With DFT (r2SCAN), we obtain for Mn3Ni2AgP3 (space group Amm2) a net spin moment of 1.03 Bohr magnetons per atom.
With DFT (PBEsol), we obtain for cubic Ba2CrReO6 (space group No. 225) (on the lattice of Sr2CrReO6) (remark: doubtful) a net spin moment of 0.10 Bohr magnetons per atom.
Calculations on hexagonal Gd2Rh9B6 (space group No. 191) with PBE+U yield a net spin moment of 0.84 Bohr magnetons per atom.
With DFT (LDA), we obtain for hexagonal Mn2SbBi (space group No. 187) a net spin moment of 1.74 Bohr magnetons per atom.
Calculations on monoclinic CrPtTe4 (space group No. 10) (at 2 GPa) with DFT (LDA) yield a net spin moment of 0.45 Bohr magnetons per atom.
With DFT (PBEsol), we obtain for cubic MnRh (space group No. 221) a net spin moment of 2.01 Bohr magnetons per atom.
Experiment gives unstrained MnPtSn (C1b, F-43m) a saturation moment per atom of 1.17 μB. Calculations on half-Heusler MnPtSn (space group No. 216) (+1% biaxial strain in the (111) plane) with DFT (PBE) yield a net spin moment of 1.19 Bohr magnetons per atom.
Calculations on FePt3B4 (space group Cm) with PW91 yield a net spin moment of 0.04 Bohr magnetons per atom.
Experimentally, Ni2MnSn (Fm-3m) has a saturation moment per atom of 0.995 μB (L2_1 Heusler). With DFT (r2SCAN), we obtain for Heusler Ni2MnSn (space group Fm-3m) a net spin moment of 1.11 Bohr magnetons per atom.
Calculations on Heusler FeCo2In (space group Fm-3m) with DFT (PBE) yield a net spin moment of 1.28 Bohr magnetons per atom.
With DFT (PBE), we obtain for cubic Ta4Ni2C (space group No. 227) a net spin moment of 0.00 Bohr magnetons per atom.
With DFT (LDA), we obtain for hexagonal Ti3Co3Ge2Si (space group No. 174) (+1.5% biaxial strain in the (10-10) plane) a net spin moment of 0.00 Bohr magnetons per atom.
Measurements on SrFeO3 (Pm-3m) find a saturation moment per atom of 0.7 μB (in a saturating field, 4 K, pulsed-field magnetization along [111]). With DFT (r2SCAN), we obtain for cubic perovskite SrFeO3 a net spin moment of 0.78 Bohr magnetons per atom.
With PBE+U, we obtain for tetragonal K3MgMn2F9 (space group No. 123) a net spin moment of 0.00 Bohr magnetons per atom.
Calculations on L12 Fe3Ga (space group Pm-3m) with DFT (PBEsol) yield a net spin moment of 1.71 Bohr magnetons per atom.
With PBE+U, we obtain for monoclinic Li4Ti3Cr5O16 (space group No. 8) a net spin moment of 0.50 Bohr magnetons per atom.
With DFT (PBEsol), we obtain for orthorhombic Mo7Co (space group No. 65) a net spin moment of 0.21 Bohr magnetons per atom.
Calculations on tetragonal Cs3CoBr5 (space group No. 140) (-1% biaxial strain in the (001) plane) with DFT (LDA) yield a net spin moment of 0.33 Bohr magnetons per atom.
With DFT (PBEsol), we obtain for cubic La2CuVS6 (space group No. 225) a net spin moment of 0.07 Bohr magnetons per atom.
With DFT (PBE), we obtain for orthorhombic CrTi2HfN4 (space group No. 47) (+2% biaxial strain in the (001) plane) a net spin moment of 0.23 Bohr magnetons per atom.
Calculations on CoRu (space group P4/nmm) with DFT (r2SCAN) yield a net spin moment of 1.00 Bohr magnetons per atom.
Calculations on Eu2HgBi (space group Fm-3m) with DFT (LDA) yield a net spin moment of 3.69 Bohr magnetons per atom.
With DFT (LDA), we obtain for trigonal Cr3NiBi4 (space group No. 164) a net spin moment of 1.29 Bohr magnetons per atom.
Calculations on tetragonal TiNbO4 (space group No. 119) (+1.5% uniaxial strain along [001]) with DFT (PBEsol) yield a net spin moment of 0.10 Bohr magnetons per atom.
Calculations on tetragonal Pb2RuMnO6 (space group No. 87) with DFT (r2SCAN) yield a net spin moment of 0.13 Bohr magnetons per atom.
Experimentally, Fe3Al (Fm-3m) has a saturation moment per atom of 1.3 μB. With DFT (LDA), we obtain for D03-ordered Fe3Al a net spin moment of 1.19 Bohr magnetons per atom.
Calculations on tetragonal NiCoAl2 (space group No. 123) (on the lattice of RuCoAl2) with DFT (r2SCAN) yield a net spin moment of 0.20 Bohr magnetons per atom.
Calculations on orthorhombic CoAg (space group No. 65) with DFT (PBEsol) yield a net spin moment of 0.89 Bohr magnetons per atom.
With SCAN, we obtain for tetragonal Li2CrCoP2 (space group No. 115) (remark: doubtful) a net spin moment of 0.27 Bohr magnetons per atom.
Calculations on hexagonal Cs2KCr2F9 (space group No. 194) with PBE+U yield a net spin moment of 0.00 Bohr magnetons per atom.
With DFT (PBEsol), we obtain for orthorhombic MnFe2Pd3Ni6 (space group No. 25) a net spin moment of 1.21 Bohr magnetons per atom.
In experiments on CoFe (CsCl type (B2), Pm-3m), the saturation moment per atom is 2.35 μB (atomically ordered). Calculations on monoclinic CoFe (space group No. 11) with revPBE yield a net spin moment of 2.15 Bohr magnetons per atom.